Calculations on TaNbN in P1 with PET-MAD-S 1.6 (machine-learned potential) yield a shear modulus (Hill average) of 99.20 GPa, a Young's modulus (Hill average) of 260.2 GPa, a highest zone-centre vibration of the computed cell of 602.7 cm⁻¹ and an energy of mixing from Nb2N and Ta2N in the P-31m structure of -10.31 meV/atom.
With PET-OMat-S (machine-learned potential), we obtain for orthorhombic HfPtSi₂ in No. 31 a shear modulus (Hill average) of 49.88 GPa and a Young's modulus (Hill average) of 135.4 GPa.
Calculations on Cu with EAM (force field) yield a shear modulus (Hill average) of 47.95 GPa, a Young's modulus (Hill average) of 128.9 GPa, an elastic constant C11 of 170.0 GPa, an elastic constant C12 of 121.8 GPa, an elastic constant C44 of 75.78 GPa and a Poisson's ratio (Hill average) of 0.344. When Cu (Fm-3m) is measured, the shear modulus is 48.3 GPa (293 K, 99.9% purity), the Young's modulus is 120 GPa (fcc), the C11 is 169 GPa (cubic, single crystal, 298 K, adiabatic), the C12 is 121 GPa (fcc, single crystal, 298 K), the C44 is 75.4 GPa (fcc) and the Poisson's ratio is 0.35 (298 K).
Calculations on monoclinic Ta₄As₃P in No. 5 with PET-OMat-S (machine-learned potential) yield a shear modulus (Hill average) of 99.89 GPa, a Young's modulus (Hill average) of 253.1 GPa, a highest zone-centre vibration of the computed cell of 357.3 cm⁻¹, an energy of mixing from TaAs and TaP in the I41md structure of 11.92 meV/atom, a Poisson's ratio (Hill average) of 0.267 and a longitudinal speed of sound in a polycrystal of 5.154 km/s.
With GFN1-xTB (tight binding), we obtain for orthorhombic GaAl₂As₃ in No. 71 a shear modulus (Hill average) of 29.51 GPa, a Young's modulus (Hill average) of 78.97 GPa and a Poisson's ratio (Hill average) of 0.338.
Calculations on HgZnSSe in P3m1 with Stillinger-Weber (force field) yield a shear modulus (Hill average) of 28.29 GPa, a Young's modulus (Hill average) of 74.88 GPa, an elastic constant C11 of 109.7 GPa, an elastic constant C12 of 52.44 GPa, an elastic constant C13 of 48.57 GPa and an elastic constant C33 of 117.2 GPa.
Calculations on HfZrBr7Cl in P1 with PET-MAD-S 1.6+D3(BJ) (machine-learned potential) yield a shear modulus (Hill average) of 7.64 GPa, a Young's modulus (Hill average) of 19.03 GPa, a highest zone-centre vibration of the computed cell of 286.2 cm⁻¹, an energy of mixing from HfZrCl8 and HfZrBr8 in the P2 structure of -1.393 meV/atom and a Poisson's ratio (Hill average) of 0.245.
With PBE, we obtain for Ge5C3 in P-43m a shear modulus (Hill average) of 93.13 GPa, a Young's modulus (Hill average) of 223.6 GPa, an elastic constant C11 of 218.8 GPa, an elastic constant C12 of 77.02 GPa, an elastic constant C44 of 111.8 GPa and a highest zone-centre vibration of the computed cell of 592.8 cm⁻¹.
Calculations on tetragonal SiC₃ in No. 115 with revPBE yield a shear modulus (Hill average) of 257.7 GPa, a Young's modulus (Hill average) of 586.5 GPa, a Poisson's ratio (Hill average) of 0.138, a longitudinal speed of sound in a polycrystal of 13.70 km/s, a transverse speed of sound in a polycrystal of 8.877 km/s and an elastic Debye temperature of 1441 K.
With MACE-MPA-0 (machine-learned potential), we obtain for HfTiSi4 in F222 a shear modulus (Hill average) of 94.68 GPa and a Young's modulus (Hill average) of 235.7 GPa.
With PBE, we obtain for orthorhombic LiCuHgI₄ in No. 16 a shear modulus (Hill average) of 6.47 GPa, a Young's modulus (Hill average) of 16.70 GPa, a highest zone-centre vibration of the computed cell of 284.6 cm⁻¹, an energy of mixing from Cu2HgI4 and Li2HgI4 in the P-42m structure of 1.890 meV/atom, a Poisson's ratio (Hill average) of 0.291 and a longitudinal speed of sound in a polycrystal of 2.089 km/s.
Calculations on tetragonal Ba₆SiGeO₁₀ in No. 121 with MACE-MPA-0 (machine-learned potential) yield a shear modulus (Hill average) of 34.06 GPa, a Young's modulus (Hill average) of 88.51 GPa, a highest zone-centre vibration of the computed cell of 849.2 cm⁻¹, an energy of mixing from Ba3GeO5 and Ba3SiO5 in the I4/mcm structure of 1.612 meV/atom, a Poisson's ratio (Hill average) of 0.299 and a longitudinal speed of sound in a polycrystal of 4.607 km/s.